First-principles data

the La3Sc (100) surface [Imm2] (7.2 Å thick film) was studied in r²SCAN, where its work function Φ equals 2.8 eV.

Within PBE, the (10-10) surface of RhCo2 [P-3m1] (11.3 Å film) is found to have a work function Φ of 4.6 eV.

Within PBEsol, the (100) surface of TiNiGe2 [Pmn21] (3.9 Å film) is found to have a work function Φ of 4.5 eV.

Within LDA+SOC, a (010) film of TiSi (about 8 Å thick, with Hf for the outermost Ti) is found to have a work function Φ of 3.8 eV.

Within PBEsol, the (110) surface of CuGaAl [F-43m] (6.1 Å film) is found to have a work function Φ of 4.5 eV.

As measured, VO2 (P21/c) has a work function of 4.81 eV. The (001) facet of VO2(B) (12.3 Å thick film) was studied in r²SCAN, where its work function Φ equals 5.1 eV.

Within r²SCAN, the PdNiGe2 (010) surface [Pmc2_1] (18.0 Å thick film) is found to have a work function Φ of 4.3 eV.

Within PBE, the W3Ge2Si4 (010) surface [C2/m] (4.6 Å thick film) is found to have a work function Φ of 4.6 eV.

the orthorhombic PdGe (001) surface (9.5 Å thick film) was studied in PBE, where its work function Φ equals 4.5 eV.

In the lab, Mg (hcp, P63/mmc) shows a work function of 3.84 eV ((0001) face). the Mg (0001) surface [R-3m] (13.0 Å thick film) was studied in PBEsol, where its work function Φ equals 3.8 eV.

A nanosheet of NbWS4 [Pmmn] (1L) was studied in PBE, where its work function Φ equals 5.9 eV.

In the lab, Al (phase not stated) shows a work function of 4.28 eV (electrode, literature value used for barrier calculation). the hcp Al (10-10) surface (19.7 Å thick film) was studied in MS2, where its work function Φ equals 4.0 eV.